First-principles data

cubic K3CrH6 (110) (Fm-3m), 5.9 Å thick film / r2SCAN+rVV10 / largest local spin magnetic moment μ_spin: 2.324 μB
monoclinic Ca3YHf2As6 (C2/m), neutral calcium vacancy defect (Vac_Ca) (site 2 of 2), relative to the pure elements, supercell of 36 atoms / PET-MAD-S 1.6 (machine-learned potential) / defect formation energy: 5.1 eV
WMoS4 (R3m) / vdW-DF2 / theoretical maximum gap around the Fermi energy: 0.842 eV / theoretical E_LUMO − E_HOMO: 0.842 eV [experiment: WMoS4 (alloy, P63/mmc): band gap 1.4 eV (photoluminescence at ambient conditions)]
monoclinic SrCa3Ag8 (C2) / PET-OMAD-S (machine-learned potential) / average volume per atom: 23 Å3/atom